First-principles data

With PBE+D3(BJ), we obtain for trigonal ReMoSe4 (No. 164) a crystal density of 8.517 g/cm³, a mean NN distance of 2.522 Å, a length of lattice vector a of 3.266 Å, a c-axis length of 25.24 Å and an average distance from the Re site to its 6 nearest neighbors of 2.523 Å.
With MACE-MPA-0 (machine-learned potential), we obtain for RuPdGe2 (P21) an incompressibility of 124 GPa.
With optB88-vdW, we obtain for 3R-NbSe2 (R3m) an atomic volume of 23 Å³ per atom. In experiments on it, the volume is 21.62 Å³/atom (diffraction).
With PBE+U, we obtain for rhombohedral Gd3Cu2Ga7 (No. 166) a length of lattice vector a of 5.513 Å and a c-axis length of 25.39 Å.
With GW (G0W0@LDA), we obtain for zinc-blende GaN (F-43m) a computed band gap of 2.8 eV. Experiment gives it a band gap of 3.3 eV (zincblende, 0 K).
With DFT (LDA), we obtain for orthorhombic Ga6AlSb7 (No. 44) (under an applied pressure of 6 GPa) an atomic volume of 26 Å³ per atom.
With DFT-r2SCAN, we obtain for tetragonal TiIrCo2 (No. 123) ((110) biaxial strain, ε = -1%) an electronic DOS in a window of about ±0.2 eV centered on the Fermi energy of 0.927 states/eV per atom, a mean Fermi velocity ⟨v_F⟩ of 3.306 10⁵ m/s, a ΔE vs. the undeformed cell of 4.472 meV per atom and a mean in-plane stress σ_∥ (positive = tensile) of -5.524 GPa.
With DFT-r2SCAN, we obtain for orthorhombic CuGaSiO4 (No. 24) (under an applied pressure of 3 GPa) a length of lattice vector a of 6.638 Å, a length of lattice vector b of 6.770 Å, a c-axis length of 6.887 Å, a crystal density of 4.836 g/cm³ and a mean NN distance of 1.712 Å.
Calculations on rhombohedral arsenic triiodide (No. 148) (under an applied pressure of 2 GPa) with r2SCAN+D3(BJ) yield a length of lattice vector a of 6.944 Å, a c-axis length of 19.43 Å, a crystal density of 5.595 g/cm³, a mean NN distance of 2.778 Å, a minimum first-shell distance around As of 2.778 Å and a volume change of -12.35 %. As measured, AsI3 (hexagonal, R-3) at ambient pressure has a density of 4.73 g/cm³ (298 K). As measured, AsI3 (rhombohedral molecular, R-3) at ambient pressure has a = 7.208, c = 21.415 Å (300 K, hexagonal setting, synchrotron powder XRD).
Calculations on tetragonal BaSnHf2O6 (No. 123) with DFT-PBEsol yield a computed band gap of 3.1 eV.
With EAM (force field), we obtain for Fe3Co2Ni (P4/mmm) a lowest zone-center optical phonon frequency (negative if imaginary) of 141.4 cm^-1.
Calculations on Ti6CN5 (C2/m) (+1.5% biaxial strain in the (001) plane) with GFN1-xTB (tight binding) yield an atomic volume of 9 Å³ per atom.